DFT results

When WMoTe4 (space group P-6m2) (+4.5% biaxial strain in the (0001) plane, other dimensions held) is calculated with GLLB-SC, the average electron effective mass is 0.66 m₀.

We ran DFT (PBE) on In3Al2P4Sb (space group Cm) and found that its directional harmonic mean hole mass ⟨1/m_h*⟩⁻¹ is 0.323 m₀.

We ran DFT (PBEsol) on SiGe (space group Imm2) (+1% (010) biaxial strain, out-of-plane dimension fixed) and found that its average electron effective mass is 0.25 m₀.

We ran optB88-vdW on AgSbHf2O6 (space group R3) (remark: doubtful: it relaxed to a cell whose proportions differ from the given one's by over 8%) and found that its V/N is 14.1 Å³/atom.

We ran DFT (PBEsol) on Sn3SiO8 (space group R-3) (lattice parameters set to Sn3GeO8 values) (remark: without LO-TO splitting) and found that its highest phonon wavenumber at q = 0 (without LO–TO splitting) is 644 cm-1.

When calcium bismuth tantalum oxide (Ca2BiTaO6) (space group I4/m) is calculated with DFT (PBE), the formation energy is -2.46 eV per atom.

When hafnium zirconium oxide (HfZr3O8) (space group P-42m) ((001)-plane biaxial strain: +1%) is calculated with HSE06@PBE, the calculated minimum direct band gap is 6.078 eV.

We ran PBE+D3(BJ) on Si2Bi2O (space group I4/mmm) and found that its V/N is 29.8 Å³/atom.

When hafnium niobium molybdenum silicide (Hf2NbMoSi4) (space group Pmmm) is calculated with TPSS, the calculated E_gap is 0.00 eV.

We ran r²SCAN+rVV10 on tungsten molybdenum sulfide (WMoS4) (space group P-6m2) (remark: without LO-TO splitting) and found that its highest phonon wavenumber at q = 0 (without LO–TO splitting) is 471 cm-1.

We ran PET-MAD-S 1.6 (machine-learned potential) on BaSiF6 (space group P2/m) and found that its V/N is 13.7 Å³/atom. When BaSiF6 (R-3m) is measured, the volume is 13.08 Å³/atom (diffraction).

When the Ti-W compound TiW2 (space group Fmmm) is calculated with rev-vdW-DF2, the DOS within ~0.2 eV of E_F is 1.000 states/eV per atom and the average v_F is 4.572 10⁵ m/s.

When barium lead hafnium oxide (BaPbHf2O6) (space group P4/mmm) (shear strain of +3.6% between the [100] and [001] directions) is calculated with DFT (PBEsol), the calculated minimum direct band gap is 3.426 eV.

When TaGeSi (space group I4mm) is calculated with DFT (PBEsol), the formation energy is -0.37 eV per atom.

When the Co-Pt-Ni compound Co3Pt2Ni3 (space group P-4m2) ((001)-plane biaxial strain: +0.8%) is calculated with rSCAN, the DOS within ~0.2 eV of E_F is 0.746 states/eV per atom, the spin polarization around the Fermi energy is -60.47 %, the largest local magnetic moment (spin contribution) is 2.108 Bohr magnetons, the strain-induced change in total energy is 1.065 meV/atom and the mean in-plane stress (negative in compression) is 1.981 GPa.

When Co4AlSiO8 (space group F-43m) (+2.4% [111] uniaxial strain, lateral dimensions fixed) is calculated with PET-OMat-S (machine-learned potential), the strain-induced change in total energy is 4.957 meV/atom and the uniaxial normal stress (compression negative) is 6.559 GPa.

When calcium niobium vanadium oxide (CaNb5VO16) (space group Amm2) is calculated with PBE+U, the net magnetic moment μ is 0.00 μB/atom.

We ran WC on Cu3TeS3Cl (space group R3m) ((0001)-plane biaxial strain: +3%) and found that its average electron effective mass is 0.32 m₀.

When B2 WMo is calculated with DFT (PBE), the V/N is 15.9 Å³/atom.

We ran MACE-MPA-0 (machine-learned potential) on Sc2GaAlO6 (space group Cm) and found that its V/N is 11.3 Å³/atom.

We ran PET-OMat-S (machine-learned potential) on tungsten molybdenum oxide (W3MoO12) (space group I4mm) (P = 6 GPa) and found that its V/N is 13.9 Å³/atom.

When BiSbSe3 (space group R3m) is calculated with HSE06 hybrid DFT, the calculated minimum direct band gap is 0.507 eV.

When Mg2Zn2STe3 (space group Pm) is calculated with PBE+D3(BJ), the average electron effective mass is 0.13 m₀.

We ran DFT-LDA on the Fe-Co-Ni compound Fe2CoNi2 (space group I4mm) and found that its DOS within ~0.2 eV of E_F is 1.184 states/eV per atom, its spin polarization around the Fermi energy is -32.34 % and its largest local magnetic moment (spin contribution) is 2.252 Bohr magnetons.

We ran DFT-LDA on scandium indium aluminum nitride (Sc3In2AlN6) (space group C2/m) ((001)-plane biaxial strain: +1.5%) and found that its average electron effective mass is 0.58 m₀.

When zinc aluminate spinel ((001)-plane biaxial strain: +2.4%) is calculated with r2SCAN meta-GGA (remark: doubtful), the directional harmonic mean hole mass ⟨1/m_h*⟩⁻¹ is 1.197 m₀.

When GeZrSi2O8 (space group I-4m2) is calculated with DFT (PBE), the average electron effective mass is 0.35 m₀.

We ran PBE0@PBE on tungsten molybdenum selenide (W3MoSe8) (space group Pmm2) (+3% (010) biaxial strain, out-of-plane dimension fixed) and found that its calculated E_gap is 1.85 eV.

We ran r2SCAN meta-GGA on L10 TiGa and found that its DOS within ~0.2 eV of E_F is 0.621 states/eV per atom and its average v_F is 4.727 10⁵ m/s.

We ran DFT-LDA on LaIr2 (space group Fd-3m) (remark: doubtful) and found that its DOS within ~0.2 eV of E_F is 0.559 states/eV per atom.

We ran MACE-MPA-0 (machine-learned potential) on the La-Ni-Ga compound LaNiGa2 (space group Cmmm) ((001)-plane biaxial strain: +1.5%) and found that its V/N is 20.5 Å³/atom.

We ran rev-vdW-DF2 on TiMoTe4 (space group P-6m2) (+1% uniaxial strain along [1-100]) and found that its DOS within ~0.2 eV of E_F is 0.334 states/eV per atom, its strain-induced change in total energy is 0.570 meV/atom and its uniaxial normal stress (compression negative) is 0.790 GPa.